With r2SCAN meta-GGA, we obtain for the (010) surface plane of M-type GdTaO4 a surface energy of 0.78 J/m2.

Calculations on KUVO6 [P21/c] with HSE06 hybrid DFT yield a theoretical band gap of 3.88 eV.

Calculations on BaSi2O5 [#64] with QSGW with the vertex yield a band gap by QSGW with the vertex of 8.46 eV and a least direct gap by QSGW with the vertex of 8.46 eV.

Calculations on orthorhombic perovskite YInO3 with HSE06 hybrid DFT yield a theoretical least direct gap of 4.28 eV.

Calculations on an interstitial hydrogen atom (H_i) in Cu2CdGeSeS3 [#8] with r2SCAN, against HSE06's band edges yield a defect's donor level, below the conduction-band bottom of 0.34 eV, a defect's deepest level, from the nearer band edge of 0.34 eV, a defect's acceptor level, above the valence-band top of 1.07 eV and a formation energy of interstitial H⁺ at the valence-band top of 0.89 eV.

With r2SCAN+rVV10, we obtain for Tl2TiTeO6 [R3] a net moment of 0.00 μB/atom.

Calculations on SiTeS [#14] with DD-r2SCANH with spin-orbit coupling yield an excess of the least direct gap over the band gap by DD-r2SCANH of 0.09 eV.

Calculations on ScHfSi2 [#38] with r2SCAN meta-GGA yield a volume of 17.4 Å³/atom.

With r2SCAN+rVV10, we obtain for the (320) surface plane of pyrite-type GeN2 (remark: may be polar) a surface energy of 2.95 J/m2.

Experiment gives MgF2 (P42/mnm) a band gap of 12.0 eV. Calculations on rutile MgF2 (non-spin-polarized) with r2SCAN meta-GGA yield a theoretical least direct gap of 8.07 eV.

Calculations on L11 PdAg [#166] with r2SCAN+rVV10 yield a shear modulus of 52 GPa and a Young's modulus of 140 GPa.

With HSE06 hybrid DFT, we obtain for Cu2Hg3S4 [#15] a theoretical least direct gap of 0.74 eV and a theoretical band gap with spin-orbit coupling of 0.76 eV.

With r2SCAN meta-GGA, we obtain for LuPdGa2 [#63] a net moment of 0.00 μB/atom.

Measurements on Fe2TiO5 (Cmcm) find a volume of 11.32 Å³/atom (diffraction). With r2SCAN meta-GGA, we obtain for Fe2TiO5 [Cmcm] a volume of 11.3 Å³/atom.

With r2SCAN meta-GGA, we obtain for La2ZnSb4 [#115] a volume of 28.9 Å³/atom.

With r2SCAN+rVV10, we obtain for Pd4Zn [#166] (remark: the magnetic order is undecided) a net moment of 0.00 μB/atom.

With r2SCAN meta-GGA, we obtain for CrCoP [#62] a bulk modulus of 102 GPa.

With r2SCAN, against HSE06's band edges, we obtain for an interstitial magnesium atom (Mg_i) in yttrium gallium garnet (Y3Ga5O12) a defect's deepest level, from the nearer band edge of 1.24 eV.

Calculations on the (112) surface plane of Sr4Cu2O7 [#12] with r2SCAN meta-GGA yield an ionization energy of 4.45 eV.

Calculations on an interstitial lithium atom (Li_i) in Ba2Si3O8 [#4] with the study of a defect (r2SCAN, against HSE06's band edges) yield a defect's formation energy in mid-gap, under the growth that favours it of -0.17 eV and an interstitial's formation energy in mid-gap, from its element of -1.48 eV.

Calculations on interstitial H in PbSnTe2 [P4/mmm] with a hydrogen-like model (on r2SCAN+rVV10's band mass) (remark: a hydrogen-like estimate) yield a defect's deepest level, from the nearer band edge of 0.00 eV and a defect's acceptor level, above the valence-band top of 0.00 eV.

Calculations on the (110) surface plane of KGaTe2 [#122] with r2SCAN+rVV10 (remark: about 0.5 eV more on a face of like energy) yield a semilocal electron affinity of 2.97 eV and a semilocal ionisation energy of 4.73 eV.

Calculations on the (001) surface plane of LiRh3Zn4 [#139] with r2SCAN meta-GGA yield a surface energy of 1.54 J/m2.

Calculations on the (010) surface plane of Sr2PbO4-type Cd2SnO4 with r2SCAN meta-GGA yield a surface energy of 1.09 J/m2.

Calculations on an interstitial nitrogen atom (N_i) in Pd6Al5 [#71] with r2SCAN meta-GGA (remark: with the framework broken) yield a binding energy of one added N atom of -0.48 eV.

Measurements on TiSnO3 (R-3) find a band gap of 1.82 eV (powder, diffuse reflectance). Calculations on ilmenite TiSnO3 with r2SCAN+U+rVV10 yield a theoretical band gap of 1.31 eV.

Calculations on the (101) surface plane of II-Ni4Nb2O9 with r2SCAN+U+rVV10 yield a surface energy of 1.62 J/m2.

Calculations on the (010) surface of SnGeO4 [Cmmm] with r2SCAN+rVV10 yield a surface energy of 1.56 J/m2.

Experiment gives Hf2Si (I4/mcm) a density of 11.49 g/cm³ (Al2Cu type). Calculations on Hf2Si [#140] with r2SCAN+rVV10 yield a density of 11.60 g/cm³, an energy above competing phases of -77 meV/atom, a cohesive energy of 6.87 eV/atom and a states at Fermi level of 0.38 per eV per atom.

Calculations on SnMoO2 [#156] with rev-vdW-DF2 yield a density of 7.57 g/cm³, an energy above competing phases of 305 meV/atom and a states at Fermi level of 0.45 per eV per atom.

Calculations on CsSbF6 [R-3] with DD-r2SCANH with spin-orbit coupling yield a theoretical band gap of 11.48 eV.

With r2SCAN meta-GGA, we obtain for RbHf2Sb3O12 [R-3c] a density of 5.00 g/cm³, an energy above competing phases of 172 meV/atom and a cohesive energy of 5.24 eV/atom.